DFT results

hcp Al [P63/mmc]
functional: PET-MAD-S 1.6 (machine-learned potential)
shear modulus (Hill average): 30.12 GPa
Young's modulus (Hill average): 80.91 GPa
energy relative to the Pm-3n structure: -61.05 meV/atom
Poisson's ratio (Hill average): 0.343
longitudinal speed of sound in a polycrystal: 6.714 km/s
transverse speed of sound in a polycrystal: 3.280 km/s
measured: Al (Fm-3m): Young's modulus = 69 GPa (wire), longitudinal speed of sound = 6.4 km/s (isotropic material), transverse speed of sound = 3.1 km/s (torsion wave in bar); Al (face-centered cubic, Fm-3m): Poisson's ratio = 0.34; Al (fcc, Fm-3m): shear modulus = 25 GPa (298 K)

SnIn2Se2Te2 [I-4m2]
functional: PET-OMat-S (machine-learned potential)
remark: without LO-TO splitting
highest zone-center phonon frequency: 183 cm⁻¹

HfBa₂OS₃ [Immm, orthorhombic]
functional: hybrid DFT (HSE06)
formation energy: -2.48 eV per atom

MoTi₄HfSi₄ [P4/m, tetragonal], uniaxial [110] strain of -2.4%
functional: DFT (r2SCAN)
volume: 15.2 Å³ per atom

Mn2B [I4/mcm]
functional: DFT (PBEsol)
volume: 8.5 Å³ per atom
measured: volume = 9.29 Å³/atom (diffraction)

PtIrRu₄W₂ [C2, monoclinic], Amm2 ordering
functional: SG4
density of states within about 0.4 eV of the Fermi level: 0.559 states/eV per atom

ZnMn₆GeN₂ [P4/mmm, tetragonal]
functional: MACE-MPA-0 (machine-learned potential)
remark: without LO-TO splitting
highest zone-center phonon frequency: 555 cm⁻¹

Ga₃Ir₂Fe [P4/mmm, tetragonal]
functional: hybrid DFT (HSE06)
lowest optical phonon at the zone centre (negative if imaginary): 67.18 cm⁻¹

spinel Mg₂GeO₄, in the Mg₂SiO₄ lattice
functional: PBE0
computed smallest direct gap: 6.452 eV
measured: Mg2GeO4 (spinel, Fd-3m): optical gap = 5.1 eV (film, spectroscopic ellipsometry)

YbRbO₂ [R3̄m, rhombohedral]
functional: DFT (PBEsol)
remark: doubtful
hole mass (harmonic mean over directions): 0.906 m_e

β-KrF₂ [P4₂/mnm, tetragonal]
functional: HSE06+D3
remark: doubtful
mean electron effective mass: 1.35 electron masses

HfMo2O8 [P-3m1]
functional: rVV10
remark: doubtful: it relaxed to a cell whose proportions differ from the given one's by over 8%
lowest optical phonon at the zone centre (negative if imaginary): 19.67 cm⁻¹

Al₅In₂P₄As₃ [R3m, rhombohedral]
functional: DFT (r2SCAN)
formation energy: -0.57 eV per atom

SiC [P3m1, trigonal]
functional: hybrid DFT (HSE06)
computed band gap: 2.67 eV
measured: SiC (6H, P63mc): band gap = 3.0 eV (indirect)

ordered Hf₀.₅Zr₀.₅CuGa [P6̄m2, hexagonal], uniaxial [0001] strain of -0.5%
functional: BEEF-vdW
volume: 16.7 Å³ per atom

HgPb₅O₆ [C2/m, monoclinic]
functional: DFT (PBEsol)
remark: doubtful
hole mass (harmonic mean over directions): 0.418 m_e

Al₃GaTlO₈ [Cm, monoclinic]
functional: DFT (r2SCAN)
formation energy: -2.35 eV per atom

C12H36Cl12O6S6Tc3 [P-1], at 3 GPa
functional: rVV10
remark: doubtful
hole mass (harmonic mean over directions): 4.862 m_e

AlBrI₂ [P1̄, triclinic], external pressure of 4 GPa
functional: r²SCAN+D3(BJ)
volume: 31.1 Å³ per atom

NiPtFe₃Ti [Pm, monoclinic], in the MnFe₃PtNi lattice
functional: vdW-DF2
remark: doubtful
density of states within about 0.2 eV of the Fermi level: 0.856 states/eV per atom
spin polarisation near the Fermi level: -11.43 %
largest spin moment on one atom: 2.404 μB

V10Ru [C2/m], +1% biaxial strain in the (001) plane
functional: DFT (r2SCAN)
longest distance from V to its first shell of neighbours: 2.632 Å
strain normal to the (001) plane: -1.469 %

ilmenite SnZnO₃, uniaxial [0001] strain of -1%
functional: rigid-ion Morse (force field)
volume: 11.2 Å³ per atom

Cu₅ScSb [P4/mmm, tetragonal]
functional: MS-PBEl
density of states within about 0.2 eV of the Fermi level: 0.450 states/eV per atom

Ag2ZnGeS2Se2 [Fmm2]
functional: DFT (PBEsol)
remark: without LO-TO splitting
highest zone-center phonon frequency: 338 cm⁻¹